DFT results

When NiAs-type niobium(II) sulfide (P6_3/mmc) is calculated with HSE12, the cell volume per atom is 15.2 Å³/atom. Measurements on it find a volume of 15.42 Å³/atom (diffraction).

We ran r2SCAN on MgCu2SiS2TeSe (Cm) (Cm ordered phase, 50% dissimilar pairs) and found that its cell volume per atom is 21.9 Å³/atom.

When TiMo3S6Te2 (P3m1) (-0.8% biaxial strain in the (0001) plane) is calculated with rev-vdW-DF2, the cell volume per atom is 19.4 Å³/atom.

We ran rev-vdW-DF2 on MoSnO2 (P3m1) and found that its cell volume per atom is 13.6 Å³/atom.

We ran mBEEF on BaP2HfO6 (R-3) and found that its cell volume per atom is 15.3 Å³/atom.

We ran r2SCAN on Pd5Au (P4/mmm) and found that its cell volume per atom is 15.3 Å³/atom.

When Al3NiRh (P3m1) is calculated with HSE06, the cell volume per atom is 14.4 Å³/atom.

When Sr6ZnIn (Cmmm) is calculated with LDA, the cell volume per atom is 37.3 Å³/atom.

When Pt5Ag (P4/mmm) is calculated with r2SCAN, the cell volume per atom is 15.6 Å³/atom.

When La2ZrSn2 (Immm) is calculated with PBEsol, the cell volume per atom is 29.2 Å³/atom.

We ran PET-OMat-S (machine-learned potential) on Y3InN2 (P6_3/mmc) and found that its cell volume per atom is 19.0 Å³/atom.

We ran r2SCAN on UNi4Zn (F-43m) (+0.8% biaxial strain in the (001) plane) and found that its cell volume per atom is 13.1 Å³/atom.

When C6F4I2 (P2_1/c) (under 2 GPa) is calculated with rVV10, the cell volume per atom is 15.6 Å³/atom. As measured, C6F4I2 (P21/c) at ambient pressure has a volume of 17.39 Å³/atom (180 K, diffraction).

When Eu2Rh2Al8SiGe3 (I4mm) is calculated with MACE-MPA-0 (machine-learned potential), the cell volume per atom is 18.6 Å³/atom.

When Ba3MgTa2S9 (P-3m1) is calculated with PBEsol, the cell volume per atom is 23.0 Å³/atom.

We ran rev-vdW-DF2 on TeAsI (Pm) (Pm ordered phase, 67% dissimilar pairs) and found that its cell volume per atom is 32.3 Å³/atom.

When AlB3As4 (R3m) (+2% uniaxial strain along [1-100]) is calculated with HSE06, the cell volume per atom is 15.9 Å³/atom.

We ran r2SCAN on CoNiCu (I4mm) and found that its cell volume per atom is 10.9 Å³/atom.

We ran rev-vdW-DF2 on HfTi4S10 (P-3m1) and found that its cell volume per atom is 19.5 Å³/atom.

When YScAl2N4 (R3m) is calculated with PBEsol, the cell volume per atom is 10.5 Å³/atom.

When CaZrN2 (R-3m) is calculated with SevenNet-0 (machine-learned potential), the cell volume per atom is 13.5 Å³/atom.

We ran BEEF-vdW on hydrogen iodide (Pnma) and found that its cell volume per atom is 36.9 Å³/atom. Experimentally, HI (C2/c) has a volume of 28.91 Å³/atom (diffraction).

We ran SevenNet-0 (machine-learned potential) on Sr3Zn4Si2 (C2/m) and found that its cell volume per atom is 25.0 Å³/atom.

When niobium iron antimonide (P6_3mc) is calculated with SevenNet-0 (machine-learned potential), the cell volume per atom is 17.2 Å³/atom.